DFT results

NaCl-type SmS, 4f electrons treated as valence by revPBE -> spin magnetic moment of Sm 5.67 μB
BaAg2SnS4 (space group I222, No. 23) by DFT (r2SCAN) -> mean atomic volume 25.6 Å^3/atom; vs measured: volume = 24.78 Å³/atom (diffraction)